Simulation summary

orthorhombic CoPdAgIn (Pmmm), +1.5% shear, axes [001] and [010] / v2-sregTM / D(E) averaged from about 0.2 eV below to about 0.2 eV above EF 0.414 states/eV per atom / mean magnitude of the group velocity on the Fermi surface 4.856 10⁵ m/s / spin polarisation near the Fermi level -11.33 % / largest local spin magnetic moment μ_spin 1.720 μB
Zr5TaIr2 (P-4m2), on the lattice of Ti5TaIr2 / TM / D(E) averaged from about 0.2 eV below to about 0.2 eV above EF 0.861 states/eV per atom
trigonal Ni2Zn2Ge (P-3m1) / GGA-PBEsol (remark: doubtful: the average over energy may be far from the value at the Fermi level itself, and can even change the other way) / D(E) averaged from about 0.2 eV below to about 0.2 eV above EF 0.433 states/eV per atom
AgGaSn2 (P4/mmm) / r²SCAN / D(E) averaged from about 0.2 eV below to about 0.2 eV above EF 0.375 states/eV per atom / mean magnitude of the group velocity on the Fermi surface 10.03 10⁵ m/s / direction-averaged Drude plasma frequency 8.372 eV / intraband plasma frequency ωp (E ∥ ab) 9.165 eV / Drude plasma frequency for light polarized along c 6.499 eV / ρ × λ (directional average) 9.246 10⁻¹⁶ Ω m²
cubic BaSrMg (F-43m) / rev-vdW-DF2 / D(E) averaged from about 0.2 eV below to about 0.2 eV above EF 1.605 states/eV per atom / mean magnitude of the group velocity on the Fermi surface 2.580 10⁵ m/s
rhombohedral SrNiMnZn (R3m) / GGA-PBEsol / D(E) averaged from about 0.2 eV below to about 0.2 eV above EF 0.771 states/eV per atom / mean magnitude of the group velocity on the Fermi surface 2.663 10⁵ m/s / spin polarisation near the Fermi level -34.54 % / largest local spin magnetic moment μ_spin 3.210 μB
tetragonal Hf2AuCu (P4/mmm) / LAK / D(E) averaged from about 0.2 eV below to about 0.2 eV above EF 0.926 states/eV per atom / mean magnitude of the group velocity on the Fermi surface 3.160 10⁵ m/s
trigonal Ag2AuSn2 (P3m1) / r2SCAN+SOC / D(E) averaged from about 0.2 eV below to about 0.2 eV above EF 0.335 states/eV per atom
tetragonal AuZn (I41/amd) / WC / D(E) averaged from about 0.2 eV below to about 0.2 eV above EF 0.174 states/eV per atom / mean magnitude of the group velocity on the Fermi surface 12.52 10⁵ m/s
cubic WO2 (tungsten dioxide) (Fm-3m), (001) biaxial strain, ε = +1% / MS2 / D(E) averaged from about 0.2 eV below to about 0.2 eV above EF 1.428 states/eV per atom / mean magnitude of the group velocity on the Fermi surface 1.936 10⁵ m/s
trigonal NbTaS3Te (P3m1), keeping the NbVS3Te lattice / MS-B86bl / D(E) averaged from about 0.2 eV below to about 0.2 eV above EF 0.973 states/eV per atom
MoSi2-type Ti2Pd, (110) biaxial strain, ε = +1.5% / r2SCAN+rVV10 / D(E) averaged from about 0.2 eV below to about 0.2 eV above EF 0.605 states/eV per atom / mean magnitude of the group velocity on the Fermi surface 4.362 10⁵ m/s
tetragonal NiIn6 (P4/mmm) / HSE / D(E) averaged from about 0.2 eV below to about 0.2 eV above EF 0.379 states/eV per atom
trigonal Sn3S3Se2Te (P3m1), keeping the Zr3S3Se2Te lattice / rVV10 / D(E) averaged from about 0.2 eV below to about 0.2 eV above EF 0.276 states/eV per atom
cubic ZnCd2 (Fm-3m) / r2SCAN+rVV10 (remark: doubtful) / D(E) averaged from about 0.2 eV below to about 0.2 eV above EF 0.331 states/eV per atom / mean magnitude of the group velocity on the Fermi surface 13.53 10⁵ m/s
orthorhombic Sc2Co2Al (Immm) / GGA-PBEsol / D(E) averaged from about 0.2 eV below to about 0.2 eV above EF 0.806 states/eV per atom / Voigt–Reuss–Hill shear modulus 41.82 GPa / Young's modulus E in the Hill approximation 112.9 GPa / νH 0.349 / polycrystalline longitudinal sound velocity 5.966 km/s / transverse wave speed cT in a polycrystalline solid 2.870 km/s
rhombohedral V3N2 (R-3c), keeping the Nb3N2 lattice / HSE / D(E) averaged from about 0.2 eV below to about 0.2 eV above EF 0.525 states/eV per atom
Nb (Im-3m), +2% biaxial strain in the (001) plane, other dimensions held / GGA-PBEsol / D(E) averaged from about 0.2 eV below to about 0.2 eV above EF 1.582 states/eV per atom / mean magnitude of the group velocity on the Fermi surface 5.392 10⁵ m/s / direction-averaged Drude plasma frequency 9.059 eV / intraband plasma frequency ωp (E ∥ ab) 8.999 eV / Drude plasma frequency for light polarized along c 9.178 eV / ρ × λ (directional average) 3.952 10⁻¹⁶ Ω m² [lab value: unstrained Nb (Im-3m): plasma energy 7.91 eV (from infrared Drude fit, optical), plasma energy 7.21 eV (from infrared Drude fit, optical), product of resistivity and mean free path 3.7 10⁻¹⁶ Ω m² (the empirical constant of Goodman and Kuhn)]
tetragonal NbPd6Sn (P4/mmm) / r²SCAN / D(E) averaged from about 0.2 eV below to about 0.2 eV above EF 0.531 states/eV per atom
hexagonal TiWRuC (P-6m2) / GGA-PBEsol / D(E) averaged from about 0.2 eV below to about 0.2 eV above EF 0.525 states/eV per atom / Voigt–Reuss–Hill shear modulus 105.9 GPa / Young's modulus E in the Hill approximation 281.7 GPa / second-order elastic constant C11 458.9 GPa / second-order elastic constant C12 185.7 GPa / second-order elastic constant C13 174.9 GPa
tetragonal VGeAs (I4mm) / HSE / D(E) averaged from about 0.2 eV below to about 0.2 eV above EF 0.201 states/eV per atom / mean magnitude of the group velocity on the Fermi surface 3.208 10⁵ m/s
cubic ZnRh2In (Fm-3m), keeping the LiRh2In lattice / HISS / D(E) averaged from about 0.2 eV below to about 0.2 eV above EF 0.232 states/eV per atom
rhombohedral Mn4SSeTe2 (R3m), keeping the Zn4SSeTe2 lattice / DFT-LDA / D(E) averaged from about 0.2 eV below to about 0.2 eV above EF 0.893 states/eV per atom / spin polarisation near the Fermi level -28.86 % / largest local spin magnetic moment μ_spin 4.010 μB
trigonal HfWSi2C4 (P3m1) / BLYP / D(E) averaged from about 0.2 eV below to about 0.2 eV above EF 0.317 states/eV per atom